Simulation summary

Compound; Space group; System; Functional; Remark; Result; experiment
Sb5Se8; F-43m; -; r²SCAN+rVV10; -; bulk modulus 32 GPa; -
monoclinic BaLa3LuO13Si3; P2_1; (101) facet; r²SCAN; -; surface energy 1.13 J/m2; -
orthorhombic HfO4Ti; Cmmm; -; r²SCAN+U; -; bulk modulus 232 GPa; HfO4Ti (columbite-type (alpha-PbO2), disordered cations, Pbcn): bulk modulus 147 GPa (ceramic, 300 K, high-pressure x-ray diffraction)
hexagonal CuIn; P6_3/mmc; -; r²SCAN+rVV10; -; energy of formation 0.02 eV/atom; -
trigonal CdMg2O3; P-3m1; -; r²SCAN; -; "lattice thermal conductivity along a at 300 K by the Boltzmann equation in r2SCAN 11.67 W/(m K); lattice thermal conductivity along b at 300 K by the Boltzmann equation in r2SCAN 11.67 W/(m K); lattice thermal conductivity along c at 300 K by the Boltzmann equation in r2SCAN 8.01 W/(m K); free path beyond which half of the heat is carried at 300 K by the Boltzmann equation in r2SCAN 14.9 nm; mean lattice thermal conductivity with one isotope of each element at 300 K by the Boltzmann equation in r2SCAN 10.80 W/(m K); share of the heat-carrying phonons' scattering that is by four-phonon collisions at 300 K by the Boltzmann equation in r2SCAN 7.1 %"; -
Be4SiC3; P-4m2; -; time-dependent r²SCAN; -; main peak of electron energy loss by TDDFT 22.6 eV; -
MgHf3N; Cmcm; -; Eliashberg theory (on r²SCAN's linear response, with PBEsol's spin-orbit correction); -; "product of λ and the phonons' mean square energy in r2SCAN, with any correction for spin-orbit coupling 237 meV²; logarithmic mean energy of the phonons that couple 15.0 meV"; -
triclinic Cu6GeLi2O12Ti3; P-1; -; r²SCAN+U; -; "shear modulus 50 GPa; Young's modulus 134 GPa"; -
tetragonal As2Mg2Zn; I4_1/acd; -; r²SCAN; -; "density 3.91 g/cm³; energy above competing phases 59 meV/atom; cohesive energy 2.68 eV/atom"; -
orthorhombic Cd4Se3Te; Pmm2; -; r²SCAN's bands fitted to HSE06's (with spin-orbit coupling); -; band gap of the bands used, in HSE06 with spin-orbit coupling 1.16 eV; -
monoclinic C6CaLa2; P2_1/c; temperature: 300; Boltzmann equation in PET-MAD, on a structure that the potential relaxed and DFT didn't; -; "share of the lattice thermal conductivity that is tunnelling between modes at 300 K by the Boltzmann equation in a learned potential 10.30 %; share of the heat-carrying phonons' scattering that is by four-phonon collisions at 300 K by the Boltzmann equation in a learned potential 16.7 %; free path beyond which half of the heat is carried at 300 K by the Boltzmann equation in a learned potential 16.5 nm; lattice thermal conductivity along a at 300 K by the Boltzmann equation in a learned potential 2.93 W/(m K); lattice thermal conductivity along b at 300 K by the Boltzmann equation in a learned potential 2.11 W/(m K); lattice thermal conductivity along c at 300 K by the Boltzmann equation in a learned potential 2.66 W/(m K)"; -
orthorhombic Fe3O5; Ima2; -; r²SCAN; the magnetic order is undecided; net moment 0.00 μB/atom; -
triclinic ClF8P; P-1; (140) facet; r²SCAN+rVV10; -; surface energy 0.16 J/m2; -
gamma-GaSe; R3m; -; HSE06+D3; -; energy of formation -0.67 eV/atom; GaSe (phase not stated): formation enthalpy -38.5 kcal/mol (298 K)
rhombohedral AuIn11Rb8; R-3c; -; r²SCAN; -; energy of formation -0.29 eV/atom; -
monoclinic AlS3Si; C2/m; -; r²SCAN; -; "density 2.50 g/cm³; energy above competing phases 49 meV/atom; cohesive energy 4.33 eV/atom"; -
orthorhombic B4V3; Immm; -; r²SCAN; -; phonon-limited resistivity at 300 K 10.2 μΩ cm; -
Y2Pt2O7; Fd-3m; -; r²SCAN; -; net moment 0.00 μB/atom; -
Ba2SrAu2Al2O5; I4/mmm; -; r²SCAN; -; net moment 0.00 μB/atom; -
tetragonal Cd4MgS5; I-4; -; r²SCAN; -; electronic permittivity by r2SCAN 5.04; -
triclinic F6SnTi; P1; -; r²SCAN; -; "shear modulus 12 GPa; Young's modulus 30 GPa"; -
orthorhombic CrO4V; Pmn2_1; -; derived from Berry phases for the Born charges (r²SCAN+U); -; largest principal Born charge of V 8.05 e; -
tetragonal As4CdMgSi2; I-4; -; r²SCAN, quasi-harmonic to first order; -; "mean linear thermal expansion at 300 K by r2SCAN 5.5 10⁻⁶/K; mean linear thermal expansion from 300 to 1000 K by r2SCAN 6.2 10⁻⁶/K; mean Grüneisen parameter at 300 K by r2SCAN 0.69; thermal pressure coefficient at 300 K by r2SCAN 1.08 MPa/K; thermal expansion along a at 300 K by r2SCAN 8.8 10⁻⁶/K; thermal expansion along b at 300 K by r2SCAN 8.8 10⁻⁶/K"; -
AsIn; -; -; r²SCAN+rVV10; -; "lattice thermal conductivity along a at 300 K by the Boltzmann equation in r2SCAN 26.81 W/(m K); lattice thermal conductivity along b at 300 K by the Boltzmann equation in r2SCAN 26.81 W/(m K); lattice thermal conductivity along c at 300 K by the Boltzmann equation in r2SCAN 26.81 W/(m K); free path beyond which half of the heat is carried at 300 K by the Boltzmann equation in r2SCAN 434.8 nm; mean lattice thermal conductivity with one isotope of each element at 300 K by the Boltzmann equation in r2SCAN 26.87 W/(m K); share of the heat-carrying phonons' scattering that is by four-phonon collisions at 300 K by the Boltzmann equation in r2SCAN 24.0 %"; thermal conductivity 27.3 W/(m K) (cubic, 300 K), thermal conductivity 27 W/(m K) (zincblende, 298 K)